Formula & Space group & Case & Method & Result & measured \\
\hline
zinc telluride & - & - & PBE+D3 & atomic volume 28.8 A^3/atom & volume 28.08 Å³/atom (diffraction) \\
silicon pyrophosphate & P6$_{3}$/m & - & PBE+D3 & formation enthalpy -2.25 eV atom⁻¹ & - \\
magnesium sulphide & P6$_{3}$mc & - & PBE & atomic volume 23.0 A^3/atom & MgS (Fm-3m): volume 17.61 Å³/atom (diffraction) \\
K2Si2O5 & I41/a & +1% biaxial strain in the (110) plane & PBE+D3 & average electron effective mass 0.51 m_0 & - \\
Ti$_{8}$C$_{5}$ & R-3m & - & PBEsol & atomic volume 12.1 A^3/atom & - \\
Sr2HfRuO6 & P4/mmm & - & PBE & volumetric mass density 6.846 g cm⁻³; mean NN distance 2.174 angstrom; length of lattice vector a 4.059 angstrom; length of lattice vector c 8.108 angstrom; average Ru-site bond length (4 nearest neighbors) 2.008 angstrom & - \\
YAl3Sb4 & Pmm2 & - & r2SCAN & DOS within ~0.2 eV of E$_{F}$ 0.325 states/eV per atom & - \\
Ge$_{2}$As$_{2}$Te$_{5}$ & P-3m1 & -1.2% isotropic strain within the (0001) plane & rev-vdW-DF2 & atomic volume 28.1 A^3/atom & - \\